First-principles data

## perovskite AlTi$_3$C
LDA results
density of states within about 0.2 eV of the Fermi level: 0.571 states/eV per atom

## Sr2Mn2OTe2F2 [I4/mmm]
r²SCAN results
remark: without LO-TO splitting
highest zone-center phonon: 350 cm⁻¹

## double perovskite Sr2AlTaO6 [Fm-3m]
PBEsol results
lowest optical phonon at the zone centre (negative if imaginary): -48.99 cm⁻¹

## Sc$_2$PSe [P4/mmm]
PET-OMAD-S (machine-learned potential) results
shear modulus (Hill average): 56.56 GPa
Young's modulus (Hill average): 139.6 GPa
elastic constant C11: 156.0 GPa
elastic constant C12: 87.87 GPa
elastic constant C13: 16.36 GPa
elastic constant C33: 235.4 GPa

## ordered In$_{0.8}$Al$_{0.2}$N [Imm2]
PBEsol results
remark: without LO-TO splitting
highest zone-center phonon: 664 cm⁻¹

## CdSr$_2$O$_3$ [P$\bar{3}$m1], with the lattice vectors of Ca$_2$CdO$_3$
HSE06+BSE results
binding energy of the lowest direct exciton: 0.560 eV
refractive index at 589 nm with excitons: 2.133

## InCoMn$_2$ [F$\bar{4}$3m], under biaxial strain of -1.5% in the (111) plane
HSE06 results
remark: not the ground state
density of states within about 0.2 eV of the Fermi level: 0.527 states/eV per atom
spin polarisation near the Fermi level: -58.99 %
largest spin moment on one atom: 4.358 μB

## NiNbB$_4$ [Cmmm]
r²SCAN results
formation energy: -0.3 eV per atom

## ZnLuCa [I4mm]
PBEsol results
density of states within about 0.2 eV of the Fermi level: 0.909 states/eV per atom
mean Fermi velocity: 2.799 10⁵ m/s
shear modulus (Hill average): 26.57 GPa
Young's modulus (Hill average): 65.57 GPa
elastic constant C11: 70.92 GPa
elastic constant C12: 25.22 GPa

## Fe2O3 [R-3c]
r²SCAN results
remark: doubtful: the run may have ended in a false, metastable or unconverged electronic or spin state; without LO-TO splitting
highest zone-center phonon: 678 cm⁻¹
observed: highest zone-centre phonon = 610 cm⁻¹ (corundum-type alpha, powder, Raman spectroscopy)

## ordered MgS$_{0.5}$Te$_{0.5}$ [R3m], +4.5% [1$\bar{1}$00]/[0001] shear strain
HSE06 results
calculated smallest direct gap: 2.308 eV

## chalcopyrite AlCuS$_2$
HSE06 results
calculated band gap: 3.2 eV
observed: band gap = 3.5 eV (optical absorption and thermoreflectance)

## LiK2Rb2F5 [C2/m]
PBEsol results
formation energy: -2.6 eV per atom

## Ba2LaAsO6 [C2/m]
r2SCAN+D3(BJ)-ATM results
remark: doubtful
hole mass (harmonic mean over directions): 1.745 m_e

## VHfSi$_2$O$_7$ [C2]
TM results
largest spin moment on one atom: 2.588 μB

## CuCd2AlS4 [I-4]
rev-vdW-DF2 results
hole mass (harmonic mean over directions): 0.437 m_e
elastic constant C11: 86.29 GPa
elastic constant C12: 58.27 GPa
elastic constant C13: 56.11 GPa
elastic constant C33: 79.58 GPa

## Mg4CsPAs2 [P4/mmm], under biaxial strain of -1% in the (100) plane
PBEsol results
remark: doubtful
static dielectric constant: 13

## VTa$_2$MoC$_3$ [R3m]
BEEF-vdW results
volume: 12 Å³ per atom

## Al$_2$SbBi [P$\bar{4}$m2]
r²SCAN results
lattice constant a: 4.431 Å
lattice constant c: 6.275 Å
density: 5.185 g/cm³
mean distance to the nearest neighbour: 2.703 Å
mean distance from Al to its 4 nearest neighbours: 2.715 Å

## scheelite-type VYO$_4$ [I4$_1$/a]
TM results
energy relative to the I41/amd structure: 3.63 meV/atom

## Sn$_4$Pt [Ccce]
N12 results
formation energy: -0.4 eV per atom

## MgZnSi2Sb4 [I-4]
PBEsol results
bulk modulus: 51 GPa

## AlInPSb [P222$_1$]
LDA results
longitudinal speed of sound in a polycrystal: 4.754 km/s
transverse speed of sound in a polycrystal: 2.590 km/s
elastic Debye temperature: 289.8 K

## SiSe$_2$ [I4/mcm]
HSE06+D3(BJ) results
calculated band gap: 2.4 eV
observed: SiSe2 (phase not stated): band gap = 2.4 eV

## NiTaP [P$\bar{6}$m2], with the lattice vectors of HfNiP
rSCAN results
density of states within about 0.2 eV of the Fermi level: 0.182 states/eV per atom
mean Fermi velocity: 3.363 10⁵ m/s
largest spin moment on one atom: 0.000 μB

## CuNi [Pmma], with the lattice vectors of PtCu
HSE06 results
calculated band gap: 0.0 eV

## AlSr$_2$O$_3$H [I4mm]
LDA results
mean electronic relative permittivity: 3.859
long-wavelength refractive index (mean over directions): 1.964
birefringence (extraordinary less ordinary index): 0.025

## Pb$_4$CGe$_3$ [P$\bar{4}$m2]
vdW-DF3-opt2 results
volume: 28 Å³ per atom

## NbV$_2$Zr$_3$N$_6$ [P3m1]
PBEsol results
volume: 10 Å³ per atom

## Ba4SeTe3 [Cmmm], +0.8% biaxial strain in the (001) plane
PBEsol results
lowest optical phonon at the zone centre (negative if imaginary): 42.85 cm⁻¹
mean electronic relative permittivity: 6.065
long-wavelength refractive index (mean over directions): 2.463

## GaZn$_2$Cu [P4/mmm]
PBEsol results
Drude plasma energy (mean over directions): 8.913 eV
Drude plasma energy (in the basal plane): 9.716 eV
Drude plasma energy (along c): 7.036 eV
resistivity times mean free path, ρλ (mean over directions): 7.773 10⁻¹⁶ Ω m²
resistivity times mean free path, ρλ (in the basal plane): 6.546 10⁻¹⁶ Ω m²
resistivity times mean free path, ρλ (along c): 12.43 10⁻¹⁶ Ω m²

## Mg$_3$N$_2$ [R$\bar{3}$c], uniaxial strain ε = +0.5% along [0001]
HSE06 results
calculated smallest direct gap: 2.309 eV
observed: unstrained Mg3N2 (anti-bixbyite, Ia-3): band gap = 2.8 eV